{"compound": "TiTa7", "space_group": "P4/mmm, tetragonal", "system": "-1% uniaxial deformation along [001]", "method": "MACE-MPA-0 (machine-learned potential)", "average volume per atom [Å^3/atom]": 18.1}
{"compound": "DyCu2Si2", "space_group": "I4/mmm, tetragonal", "method": "DFT (PBEsol)", "lattice constant a [Å]": 3.925, "c-axis length [Å]": 9.934, "ρ_calc [g/cm³]": 7.504, "mean NN distance [Å]": 2.482, "experimental value": "a = 3.965, c = 9.962 Å (ThCr2Si2 type, powder, 300 K, X-ray diffraction)"}
{"compound": "CaYLi2Sn2", "space_group": "P-3m1", "method": "r2SCAN meta-GGA", "average volume per atom [Å^3/atom]": 24.4}
{"compound": "Co2Al3", "space_group": "P-3m1, trigonal", "system": "+2% (11-20) biaxial strain", "method": "MEAM (force field)", "average volume per atom [Å^3/atom]": 14.1}
{"compound": "Hf2TiO5", "space_group": "Cmc2_1, orthorhombic", "method": "HSE06 hybrid DFT", "magnetization M [Bohr magnetons per atom]": 0.25}
{"compound": "CuAgSb2N4", "space_group": "I-4", "method": "r2SCAN meta-GGA", "average volume per atom [Å^3/atom]": 14.4}
{"compound": "Au2Cu3NiSn2", "space_group": "Amm2, orthorhombic", "method": "r2SCAN+rVV10", "calculated energy band gap [eV]": 0.00}
{"compound": "Pb2FeBiO6", "space_group": "Fm-3m, cubic", "method": "HSE06 hybrid DFT", "largest on-site spin moment [μ_B]": 4.199}
{"compound": "CH5NO2", "space_group": "Pc, monoclinic", "system": "pressurized to 4 GPa", "method": "HSE06+D3", "average volume per atom [Å^3/atom]": 7.3}
{"compound": "Zn2HgTe3", "space_group": "P1", "method": "r2SCAN+rVV10", "electron effective mass [m_e]": 0.09}
{"compound": "Li2Au2SeS", "space_group": "C2/m", "method": "PET-MAD-S 1.6 (machine-learned potential)", "average volume per atom [Å^3/atom]": 23.6}
{"compound": "NiO", "space_group": "Fm-3m", "system": "+1.6% biaxial strain in the (001) plane, other dimensions held", "method": "WC", "remark": "not the ground state", "magnetization M [Bohr magnetons per atom]": 0.84}
{"compound": "Mo2GaC", "space_group": "R-3m, rhombohedral", "method": "r2SCAN+SOC", "N(E) within ~0.2 eV of EF [states/eV per atom]": 0.953, "average Fermi velocity [10⁵ m/s]": 3.697}
{"compound": "Si7C", "space_group": "Pm", "method": "DFT (PBEsol)", "average volume per atom [Å^3/atom]": 17.2}
{"compound": "C7BrF4N", "space_group": "Pna2_1, orthorhombic", "system": "pressurized to 4 GPa", "method": "DFT-LDA", "electron effective mass [m_e]": 2.51}
{"compound": "TiMn2Te6", "space_group": "C2/m", "system": "+4.5% shear strain between [010] and [001]", "method": "r2SCAN+rVV10", "N(E) within ~0.2 eV of EF [states/eV per atom]": 0.494, "DOS spin polarization near EF [%]": 44.87, "largest on-site spin moment [μ_B]": 3.403}
{"compound": "Ni3Ag5", "space_group": "Cmmm", "system": "spins ferromagnetic", "method": "MS-PBEl", "remark": "doubtful", "magnetization M [Bohr magnetons per atom]": 0.14}
{"compound": "TiVMoN3", "space_group": "P3m1", "method": "DFT-LDA", "ΔHf [eV atom⁻¹]": -1.40}
{"compound": "Ta2Se3", "space_group": "P2_1/m, monoclinic", "system": "-0.75% (100) biaxial strain", "method": "HISS", "calculated energy band gap [eV]": 0.00}
{"compound": "ordered Mg0.25Zn0.75Pd", "space_group": "P4/mmm, tetragonal", "method": "DFT (PBEsol)", "average volume per atom [Å^3/atom]": 14.1}
{"compound": "HfFe5", "space_group": "F-43m, cubic", "system": "(001)-plane biaxial strain: +2%, cell clamped out of plane", "method": "DFT-LDA", "strain energy Es [meV atom⁻¹]": 13.30, "average of the two in-plane principal stresses (tension taken as positive) [GPa]": 8.678}
{"compound": "SnGe9Si2", "space_group": "P-4m2, tetragonal", "method": "PET-OMAD-S (machine-learned potential)", "lowest zone-center optical phonon frequency (negative if imaginary) [cm⁻¹]": 43.68}
{"compound": "NbNO2F6", "space_group": "C2/m, monoclinic", "system": "pressurized to 0.5 GPa", "method": "HSE06+D3(BJ)", "calculated energy band gap [eV]": 5.98}
{"compound": "Ca3YNP2", "space_group": "Immm, orthorhombic", "system": "+1.5% uniaxial deformation along [001]", "method": "GW (G0W0@HSE06)", "calculated energy band gap [eV]": 1.72}
{"compound": "C4H5BrN2O", "space_group": "P-1, triclinic", "system": "-1% (001) biaxial strain", "method": "r2SCAN+D3(BJ)", "calculated energy band gap [eV]": 4.16}
{"compound": "Zr4WN5", "space_group": "R-3m, rhombohedral", "method": "MACE-MPA-0 (machine-learned potential)", "average volume per atom [Å^3/atom]": 11.9}
{"compound": "SrZrIrAl", "space_group": "F-43m", "method": "r2SCAN meta-GGA", "calculated minimum direct band gap [eV]": 1.241}
{"compound": "SnS", "space_group": "P-6m2", "method": "HSE06 hybrid DFT", "average volume per atom [Å^3/atom]": 24.3, "experimental value": "SnS (Pnma): volume 24.19 Å³/atom (diffraction)"}
{"compound": "Mg4LaGa3", "space_group": "P4/mmm, tetragonal", "method": "HISS", "N(E) within ~0.2 eV of EF [states/eV per atom]": 0.294, "GH [GPa]": 39.06, "polycrystalline Young's modulus (Hill) [GPa]": 94.33, "stiffness matrix element C11 [GPa]": 101.2, "stiffness matrix element C12 [GPa]": 30.39, "stiffness matrix element C13 [GPa]": 28.62}
{"compound": "PtSCl2", "space_group": "P-1, triclinic", "system": "(100)-plane biaxial strain: +2.4%, cell clamped out of plane", "method": "vdW-DF-C09", "remark": "doubtful: it relaxed to a cell whose proportions differ from the given one's by over 8%", "strain energy Es [meV atom⁻¹]": 5.760, "average of the two in-plane principal stresses (tension taken as positive) [GPa]": 1.711}
{"compound": "CsRbIrCl4Br2", "space_group": "I-4m2", "method": "r2SCAN meta-GGA", "N(E) within ~0.2 eV of EF [states/eV per atom]": 0.647, "DOS spin polarization near EF [%]": -93.85, "largest on-site spin moment [μ_B]": 0.562}
{"compound": "Cd2Al2Te5", "space_group": "P-3m1, trigonal", "method": "HSE12s", "calculated energy band gap [eV]": 0.63}